Q: What does r2SCAN+rVV10 give for CoY3Si5 (P-62m)?
A: The calculated energy gap is 0.00 eV.

Task: estimate the r²SCAN result for Nb2Ti2HfC4As (R-3m).
Answer: ρ 7.91 g/cm3, decomposition energy (negative if stable) -3 meV/atom, energy of cohesion 7.12 eV per atom and DOS at E_F 0.27 per eV per atom

Q: What does r2SCANh give for GaCd7Mg23CuO32 (Cm)?
A: The E_f is -2.40 eV per atom.

Task: estimate the HSE06 result for C6H5O3N (P2_1).
Answer: calculated smallest direct gap 3.83 eV

Task: estimate the r²SCAN result for Ta6Au5C4 (R-3m).
Answer: mean atomic volume 14.4 Å3/atom

Q: What does HSEsol give for w-boron nitride (P6_3mc)?
A: The calculated smallest direct gap is 10.00 eV, the ρ is 3.57 g/cm3 and the decomposition energy (negative if stable) is -1262 meV/atom.
In experiments on it, the density is 3.48 g/cm³ (wurtzite, 300 K). In experiments on BN (hexagonal (h-BN), P63/mmc), the smallest direct gap is 6.45 eV (film, doped, 300 K, photocurrent excitation spectroscopy).

Task: estimate the r2SCAN+rVV10 result for the (111) surface of Cs2C2O4 (P21/c).
Answer: surface energy σ 0.33 J m-2

Task: estimate the HSEsol result for Sn2GeS3 (Pnma).
Answer: calculated smallest direct gap 1.35 eV, calculated band gap with SOC 1.01 eV and ρ 5.00 g/cm3

Q: What does r²SCAN give for Cr in dilute solid solution in W7Hf (Im-3m)?
A: The ΔH_sol(Cr on W site) is 0.63 eV, the enthalpy of solution of Cr substituting for W at the solubility limit is 0.63 eV and the volume change per Cr atom substituting for W is -3.6 Å³.

Q: What does r2SCANh give for Mg2CdAs2 (Pmma)?
A: The calculated smallest direct gap is 1.43 eV, the calculated band gap with SOC is 1.37 eV, the ρ is 4.26 g/cm3 and the decomposition energy (negative if stable) is 57 meV/atom.

Q: What does HSE06 give for Cu3BiGd11KO24 (P1) (remark: the magnetic order is undecided)?
A: The largest site-resolved magnetic moment is 6.87 μ_B, the magnetic polarization J is 0.15 T and the ferromagnetic stabilization energy relative to the lowest competing magnetic order is -1.6 meV per magnetic atom.

Q: What does r2SCAN+rVV10 give for CsTeO2F (Cm)?
A: The ρ is 5.07 g/cm3, the decomposition energy (negative if stable) is 61 meV/atom and the energy of cohesion is 3.77 eV per atom.

Task: estimate the r²SCAN result for ZrZnSi (Pnma).
Answer: bulk modulus B_0 132 GPa

Q: What does r2SCAN+rVV10 give for ReCu2Cl6 (R-3)?
A: The largest site-resolved magnetic moment is 1.72 μ_B, the magnetic polarization J is 0.00 T and the ferromagnetic stabilization energy relative to the lowest competing magnetic order is -25 meV per magnetic atom.

Task: estimate the derived from a search for surface states (r2SCAN) result for Ruddlesden-Popper distrontium titanate.
Answer: surface band gap as a percentage of the bulk gap at the semi-local level 96 %

Q: What does r2SCAN+rVV10 give for MoSr24Si7O7N (P1)?
A: The E_f is -1.29 eV per atom.